r²SCAN gives Fe₃PtNi₄ (R3̄m) a lattice constant a of 5.111 Å and a lattice constant c of 12.56 Å.

r²SCAN gives Sb replacing Ge (site 2 of 2) in Y₈Ge₅S (I4̄) (substitution level 1/10) a lattice constant a of 8.755 Å, a lattice constant c of 8.967 Å, a mean distance from the doped site to its 8 nearest neighbours of 3.138 Å and a change in volume per atom of 1.629 %.

r²SCAN predicts that Mg₅ZnGa₄ (P4/mmm) has a lattice constant a of 3.288 Å and a lattice constant c of 16.99 Å.

r²SCAN+D3(BJ) gives As replacing Te (site 2 of 5) in Sb₄SeTe₅ (R3m) (x_As = 6.67%) a lattice constant a of 4.215 Å, a lattice constant c of 60.32 Å, a mean distance from the doped site to its 3 nearest neighbours of 2.738 Å and a change in volume per atom of -2.217 %.

r²SCAN gives Pt replacing Sn in Cu₃Sn (P6₃/mmc) (substitution level 1/6) a lattice constant a of 5.441 Å, a lattice constant c of 4.293 Å, a mean distance from the doped site to its 12 nearest neighbours of 2.662 Å and a change in volume per atom of -2.001 %.

r²SCAN gives Cd replacing Ir in IrAl₃ (P6₃/mmc) (x_Cd = 12.5%) a lattice constant a of 4.305 Å, a lattice constant c of 7.777 Å, a mean distance from the doped site to its 11 nearest neighbours of 2.757 Å and a change in volume per atom of 2.062 %.

r²SCAN predicts that MgV₂O₄ (R3m) has a lattice constant a of 5.880 Å and a lattice constant c of 14.75 Å.

r²SCAN predicts that Si substituting for As in Rb2SrCaAs2 (P-4m2) (1 in 8) has a lattice constant a of 5.305 Å, a lattice constant c of 8.034 Å, a mean distance from the doped site to its 4 nearest neighbours of 3.103 Å and a change in volume per atom of 0.876 %.

r²SCAN gives Li substituting for Ni in HfNi2Si2 (I4/mmm) (1 in 10) a lattice constant a of 3.712 Å, a lattice constant c of 9.725 Å, a mean distance from the doped site to its 4 nearest neighbours of 2.301 Å and a change in volume per atom of 0.425 %.

r²SCAN predicts that Ti₂Mo₃Si₃ (C2/c) has a lattice constant a of 10.90 Å, a lattice constant b of 9.673 Å and a lattice constant c of 4.937 Å.

HSE gives Cl substituting for O (site 6 of 6) in Ca2LaNbO6 (Pc) (1 in 24) a lattice constant a of 5.692 Å, a lattice constant b of 5.990 Å, a lattice constant c of 9.944 Å, a mean distance from the doped site to its nearest neighbour of 2.582 Å and a change in volume per atom of 3.042 %.

r²SCAN gives Te substituting for As (site 2 of 6) in In6GaAs6Sb (Cm) (1 in 18) a lattice constant a of 18.96 Å, a lattice constant b of 4.359 Å, a lattice constant c of 10.62 Å, a mean distance from the doped site to its 4 nearest neighbours of 2.907 Å and a change in volume per atom of 1.756 %.

r²SCAN+D3(BJ) gives W₂S₃Se (Imm2) a lattice constant a of 3.198 Å, a lattice constant b of 25.24 Å and a lattice constant c of 5.538 Å.

r²SCAN predicts that Cd replacing Ga in β-silver gallium oxide (substitution level 1/8) has a lattice constant a of 5.602 Å, a lattice constant b of 7.145 Å, a lattice constant c of 5.529 Å, a mean distance from the doped site to its 4 nearest neighbours of 2.164 Å and a change in volume per atom of 1.398 %.

r²SCAN gives Na replacing Ca in KCaCl₃ (potassium calcium chloride) (Cmcm) (substitution level 1/6) a lattice constant a of 4.081 Å, a lattice constant b of 13.19 Å, a lattice constant c of 10.21 Å, a mean distance from the doped site to its 6 nearest neighbours of 2.815 Å and a change in volume per atom of -0.545 %.

r²SCAN gives Hg substituting for Li in LiBeSb (Cmc21) (1 in 8) a lattice constant a of 4.217 Å, a lattice constant b of 7.308 Å, a lattice constant c of 6.865 Å, a mean distance from the doped site to its 14 nearest neighbours of 3.102 Å and a change in volume per atom of 4.153 %.

In the lab, BaAu2SnS4 (orthorhombic, C2221) shows a density of 6.34 g/cm³ (calculated from lattice parameters). HSE predicts that BaAu2SnS4 (I222) has a lattice constant a of 6.548 Å, a lattice constant b of 8.113 Å, a lattice constant c of 8.202 Å, a density of 5.932 g/cm³, a mean distance to the nearest neighbour of 2.454 Å and a mean distance from S to its 2 nearest neighbours of 2.372 Å.

r²SCAN predicts that Na replacing Sr in Sr₂Zn₄AlSn₃ (P4̄m2) (substitution level 1/8) has a lattice constant a of 4.470 Å, a lattice constant c of 11.52 Å, a mean distance from the doped site to its 16 nearest neighbours of 3.520 Å and a change in volume per atom of -0.673 %.

r²SCAN predicts that La₄Te₃S (R3̄m) has a lattice constant a of 4.442 Å and a lattice constant c of 44.84 Å.

r²SCAN+rVV10 predicts that Sn₇GeO₈ (P4mm) has a lattice constant a of 5.330 Å and a lattice constant c of 9.438 Å.

GGA-PBEsol gives Bi replacing Te in CsAuCdTe₂ (C2/m) (substitution level 1/12) a lattice constant a of 6.986 Å, a lattice constant b of 14.21 Å, a lattice constant c of 7.098 Å, a mean distance from the doped site to its 3 nearest neighbours of 2.813 Å and a change in volume per atom of -0.173 %.

r²SCAN predicts that Sb replacing P (site 1 of 2) in MgP₂ (P4₃2₁2) (substitution level 1/32) has a lattice constant a of 5.339 Å, a lattice constant c of 19.69 Å, a mean distance from the doped site to its 2 nearest neighbours of 2.489 Å and a change in volume per atom of 1.335 %.

r²SCAN gives Co replacing Ir (site 2 of 2) in Ti₅Ir₃ (P4/mmm) (substitution level 1/12) a lattice constant a of 3.065 Å, a lattice constant c of 12.84 Å, a mean distance from the doped site to its 8 nearest neighbours of 2.641 Å and a change in volume per atom of -0.429 %.

Experimentally, BeSe (sphalerite, F-43m) has a density of 4.315 g/cm³. HSE06+D3 gives BeSe (beryllium selenide) (P3̄m1) a lattice constant a of 3.619 Å, a lattice constant c of 6.488 Å, a density of 3.971 g/cm³, a mean distance to the nearest neighbour of 2.213 Å and a mean distance from Se to its 4 nearest neighbours of 2.234 Å.

GGA-PBEsol predicts that Ru replacing Pt in moncheite (platinum ditelluride) (substitution level 1/9) has a lattice constant a of 4.030 Å, a lattice constant c of 5.135 Å, a mean distance from the doped site to its 6 nearest neighbours of 2.622 Å and a change in volume per atom of -1.006 %.

GGA-PBEsol gives Ga replacing Si (site 2 of 2) in SiO₂ (silica) (Cc) (substitution level 1/16) a lattice constant a of 5.061 Å, a lattice constant b of 8.804 Å, a lattice constant c of 8.465 Å, a mean distance from the doped site to its 4 nearest neighbours of 1.818 Å and a change in volume per atom of 2.236 %.

As measured, SnNi3 (Pm-3m) has a = 3.734 Å (single crystal, single-crystal X-ray diffraction). r²SCAN gives L12 SnNi₃ a lattice constant a of 3.692 Å, a density of 9.725 g/cm³, a mean distance to the nearest neighbour of 2.611 Å and a mean distance from Sn to its 12 nearest neighbours of 2.611 Å.

r²SCAN gives Si replacing Ge (site 2 of 2) in KNaAl₂Ge₂ (P4mm) (x_Si = 12.5%) a lattice constant a of 4.201 Å, a lattice constant c of 8.037 Å, a mean distance from the doped site to its 4 nearest neighbours of 2.555 Å and a change in volume per atom of -0.537 %.

r²SCAN predicts that MoRh₂ (Pnma) has a lattice constant a of 4.752 Å, a lattice constant b of 4.340 Å, a lattice constant c of 8.262 Å, a density of 11.76 g/cm³, a mean distance to the nearest neighbour of 2.665 Å and a shortest distance between two atoms of 2.659 Å.

r²SCAN predicts that Y4CuZn2Ga (R-3m) has a lattice constant a of 5.010 Å and a lattice constant c of 24.55 Å.

r²SCAN predicts that Zn replacing In (site 1 of 2) in YSc₂In₃Se₆ (C2/m) (substitution level 1/9) has a lattice constant a of 6.910 Å, a lattice constant b of 11.96 Å, a lattice constant c of 7.924 Å, a mean distance from the doped site to its 6 nearest neighbours of 3.185 Å and a change in volume per atom of -1.429 %.

r²SCAN gives NbMoAl6 (C2/m) a lattice constant a of 9.227 Å, a lattice constant b of 3.888 Å, a lattice constant c of 7.494 Å, a density of 4.741 g/cm³, a mean distance to the nearest neighbour of 2.685 Å and a β of the conventional cell of 114.0 °.